DFT results

- Bi1 La2 O5 (space group C2, #5), nitrogen dopant on an oxygen site (N_{O}) (site 2 of 5), 1 in 20: GGA-PBEsol M_tot per cell 1 Bohr magnetons, maximum local spin moment 0.703 Bohr magnetons
- FeAlSi (space group I4mm), neutral Fe vacancy, 27-atom cell, from the pure elements: HSE (remark: doubtful: it includes the strain energy of another functional's geometry) formation energy 2.07 eV
- ilmenite-type magnesium metagermanate (space group R-3, #148): HSE calculated electronic band gap 6.02 eV; vs observed: MgGeO3 (Pbca): optical gap = 5.68 eV (polycrystal, 295 K, diffuse reflectance)
- Ca1 In2 Pd4, film, in (100) orientation,, about 12 Å thick (on the ordered crystal's own axes), with Ba for the outermost Ca: r²SCAN density of states N(E) averaged over approximately EF ± 0.2 eV 0.385 states/eV per atom